At the r²SCAN level, tavorite-type LiV(PO4)(OH) shows a ΔHf of -2.35 eV/atom. At the r2SCAN+rVV10 level, CsSb2S4 (space group P-1) shows a crystallographic density Dx of 4.25 g/cc, a decomposition energy (negative if stable) of -13 meV/atom and an E_coh per atom of 3.32 eV/atom. At the r2SCAN+rVV10 level, AgFeSe2 (space group R3m) shows a magnetic moment per atom of 0.00 Bohr magnetons per atom. At the r²SCAN level, Na2MgSi (space group P63/mmc) shows a magnetic moment per atom of 0.00 Bohr magnetons per atom. At the GGA-PBE level, Ag2O (space group R-3m) shows a crystallographic density Dx of 8.71 g/cc, a decomposition energy (negative if stable) of 169 meV/atom, an E_coh per atom of 2.65 eV/atom and a D(EF) of 0.48 per eV per atom. As measured, Ag2O (Pn-3m) has a cohesive energy of 2.92 eV per atom (heats of formation). As measured, Ag2O (cubic, Pn-3m) has a density of 7.14 g/cm³ (289.65 K). According to GGA-PBE, ThHO (space group F-43m) has a calculated electronic band gap of 0.00 eV. According to r2SCAN+rVV10, Ba2MgMoO6 (space group Fm-3m) has a magnetic moment per atom of 0.00 Bohr magnetons per atom. According to r²SCAN, half-Heusler LiAuSb has a crystallographic density Dx of 8.36 g/cc, a decomposition energy (negative if stable) of 68 meV/atom, an E_coh per atom of 2.86 eV/atom and a D(EF) of 0.40 per eV per atom. According to HSE, Mg2ZnP2 (space group P-3m1) has a calculated electronic band gap of 1.39 eV. According to r2SCAN+D4, BiF5 (space group C2221) has a V/N of 14.4 Å³ per atom. In experiments on BiF5 (I4/m), the volume is 15.26 Å³/atom (diffraction). At the r²SCAN level, RuVSe (space group F-43m) shows a site magnetic moment (max.) of 1.29 μB, a volume magnetization μ0M of 0.24 T, an absolute value of the spin polarization at EF of 98 % and a magnetic energy difference ΔE = E_other − EFM (lowest-energy other order) of 86 meV per magnetic atom. At the GGA-PBE level, Cs4SrSn3Se9 (space group R3) shows a crystallographic density Dx of 4.38 g/cc, a decomposition energy (negative if stable) of 0 meV/atom and an E_coh per atom of 3.19 eV/atom. According to GGA-PBE, PbMgSiO4 (space group Cc) has a crystallographic density Dx of 5.09 g/cc, a decomposition energy (negative if stable) of 5 meV/atom and an E_coh per atom of 5.40 eV/atom. According to r²SCAN, ThCoB4 (space group Cmmm) has a shear modulus of elasticity of 154.7 GPa and a tensile modulus of 370 GPa. At the r2SCAN+rVV10 level, HgNb2S4 (space group R-3m) shows a V/N of 20.7 Å³ per atom. At the HSE level, Pb4SnTe5 (space group R-3m) shows a calculated electronic band gap of 0.93 eV. Experiment gives Pb0.8Sn0.2Te (alloy, Fm-3m) a band gap of 0.21 eV (300 K, p-type, near-surface region, from extrapolation of capacitance curve, electrolyte capacitance-voltage). At the GGA-PBE level, NaLi2Bi (space group P63/mmc) shows a magnetic moment per atom of 0.00 Bohr magnetons per atom. According to r2SCAN+U, Na2NiMnO4 (space group P2/c) has a ΔHf of -1.80 eV/atom. According to r²SCAN, BaSrBiSbO6 (space group F-43m) has a magnetic moment per atom of 0.00 Bohr magnetons per atom. According to GGA-PBE, Cu2FeS6 (space group Pnnm) has a crystallographic density Dx of 4.39 g/cc, a decomposition energy (negative if stable) of 55 meV/atom, an E_coh per atom of 3.58 eV/atom and a D(EF) of 0.49 per eV per atom. At the r2SCAN+U level, CuNiF5 (space group C2) shows a crystallographic density Dx of 4.76 g/cc. According to GGA-PBE, Ba2TaO3N (space group P4/nmm) has a ΔHf of -2.39 eV/atom. According to r²SCAN, Li2HfO3 (space group C2/c) has a bulk elastic modulus of 114 GPa. At the r2SCAN+U level, Sr4Mn3SnO12 (space group Im-3m) shows a ΔHf of -2.50 eV/atom. According to GGA-PBE, Ta2Ni2SiP (space group P21/m) has a ΔHf of -0.74 eV/atom. At the r2SCAN+rVV10 level, Rb3Cu3Sb2 (space group R-3m) (nonmagnetic calculation) shows a V/N of 30.2 Å³ per atom. At the GGA-PBE level, Ti5P3 (space group P63/mcm) shows a ΔHf of -1.14 eV/atom. At the r²SCAN level, rock-salt CuBr shows a shear modulus of elasticity of 14 GPa and a tensile modulus of 39 GPa. At the r2SCAN+U level, double perovskite Ca2CoWO6 shows a site magnetic moment (max.) of 2.62 μB, a volume magnetization μ0M of 0.00 T and a magnetic energy difference ΔE = E_other − EFM (lowest-energy other order) of -7 meV per magnetic atom. At the r²SCAN level, Pr2Fe3Co6Si9 (space group Cmmm) shows a ΔHf of -0.48 eV/atom. According to HSE, Tl2TeBr6 (space group P4/mnc) has a calculated direct band gap of 2.84 eV and a calculated E_gap with SO coupling of 2.45 eV. Measurements on it find an optical gap of 2.06 eV (optical). At the r²SCAN level, Pt3B (space group Imma) shows a V/N of 13.7 Å³ per atom.